Calculated properties

We ran PBE on Al4Ga3As7 (space group R3m) (R3m order with 43% unlike pairs) and found that its atomic volume is 23.6 A^3/atom.
When Al2As2GaP (space group Cm) (-0.75% biaxial strain in the (001) plane) is calculated with GFN1-xTB (tight binding), the atomic volume is 21.9 A^3/atom.
When rock-salt InTe (+0.5% biaxial strain in the (001) plane) is calculated with LDA, the atomic volume is 28.3 A^3/atom. When unstrained InTe (Fm-3m) is measured, the volume is 29.22 Å³/atom (diffraction).
When B5N6Sc (space group P-62m) is calculated with rev-vdW-DF2, the atomic volume is 9.4 A^3/atom.
We ran PBEsol on AlBiO6Pb2 (space group Fm-3m) (at 8 GPa) and found that its atomic volume is 12.2 A^3/atom.
When CuPd5P2As2 (space group Fmm2) is calculated with PET-OMat-S (machine-learned potential), the atomic volume is 18.2 A^3/atom.
When tetragonal O3SrZr (space group I4/mcm) is calculated with PET-MAD-S 1.6 (machine-learned potential), the atomic volume is 13.9 A^3/atom. Measurements on O3SrZr (Pnma) find a volume of 13.79 Å³/atom (diffraction).
We ran PET-MAD-S 1.6+D3(BJ) (machine-learned potential) on ordered Ba0.5Sr0.5HfO3 (space group P4/mmm) (+3% biaxial strain in the (001) plane) and found that its atomic volume is 14.8 A^3/atom.